With DFT (r2SCAN), we obtain for hexagonal NbMoPt6 [P-6m2, #187] (+1% uniaxial strain along [0001]) a cell parameter a of 5.532 Å, a lattice constant c of 4.695 Å, a calculated density of 18.14 g cm⁻³, a ⟨dNN⟩ of 2.726 Å, a shortest Pt–neighbor distance in the first coordination shell of 2.694 Å and a longest Pt bond length in the first coordination shell of 2.856 Å.
Calculations on Ga3AlAs3Sb [P3m1] with PET-OMat-S (machine-learned potential) yield a compression modulus of 53 GPa.
With DFT (r2SCAN), we obtain for Bi7Sb [R3m] (+2% uniaxial strain along [0001]) an energy relative to the unstrained structure of 0.887 meV/atom and a uniaxial tensile stress (negative in compression) of 0.394 GPa.
In the lab, unstrained CuC5N3H4S (P21) shows a volume of 12.08 Å³/atom (293 K, diffraction). With PET-MAD-S 1.6+D3(BJ) (machine-learned potential), we obtain for monoclinic CuC5N3H4S [P21, #4] (+1% biaxial strain in the (001) plane) a volume per atom of 12 Å³ per atom.
Calculations on monoclinic InGa5P6 [Cm, #8] with PBEsol+D3(BJ) yield a hole effective mass (harmonic mean over directions) of 0.225 m_e.
With MS2, we obtain for rhombohedral Ti2VTa2C5 [R-3m, #166] a N(E) within ~0.2 eV of EF of 0.328 states/eV per atom.
Calculations on Rb2HgF4 [I4/mmm] (at 1.5 GPa) with DFT (PBEsol) yield an effective mass of electrons of 0.60 m_e.
As measured, Ta (Im-3m) has a shear modulus of 69.2 GPa (bcc, polycrystal, 298 K), a Young's modulus of 180 GPa (300 K), a C11 of 260.9 GPa (single crystal, 300 K, adiabatic), a C12 of 161 GPa (bcc) and a C44 of 82.6 GPa (single crystal). With PET-OMat-S (machine-learned potential), we obtain for α-Ta a G_Hill of 34.41 GPa, a Young's modulus (Voigt–Reuss–Hill average) of 97.27 GPa, a single-crystal elastic constant C11 of 226.2 GPa, a single-crystal elastic constant C12 of 167.9 GPa and a single-crystal elastic constant C44 of 38.42 GPa.
With GFN1-xTB (tight binding), we obtain for monoclinic Ti3NbO8 [P2/m, #10] (-1.5% biaxial strain in the (100) plane) a volume per atom of 9 Å³ per atom.
With PBEsol+D3(BJ), we obtain for rhombohedral ordered AlAs0.5Sb0.5 [R3m, #160] a theoretical minimum direct band gap of 0.588 eV.
Calculations on rhombohedral AlB4N5 [R3m, #160] with GFN1-xTB (tight binding) (remark: without LO-TO splitting) yield a top zone-centre optical mode of 1129 cm^-1.
With DFT (r2SCAN), we obtain for face-centered cubic Pd a N(E) within ~0.2 eV of EF of 2.143 states/eV per atom and a ⟨vF⟩ of 2.830 10⁵ m/s.
Calculations on monoclinic LiNiP2O7 [C2, #5] (+0.8% biaxial strain in the (100) plane) with DFT (PBEsol) yield a net magnetic moment μ of 0.1 μB per atom.
With DFT (PBEsol), we obtain for Ba10InAl10Sn [Pmm2] a N(E) within ~0.4 eV of EF of 0.569 states/eV per atom.
With DFT (PBE), we obtain for hexagonal HfTi3AlN3 [P-6m2, #187] (-2% uniaxial strain along [11-20]) a N(E) within ~0.4 eV of EF of 0.269 states/eV per atom.
Experimentally, unstrained WO3 (P21/c) has a smallest direct gap of 3.5 eV (direct optical gap, photoelectrochemical). With DFT (PBE), we obtain for cubic WO3 (-1% biaxial strain in the (001) plane) a theoretical minimum direct band gap of 1.651 eV.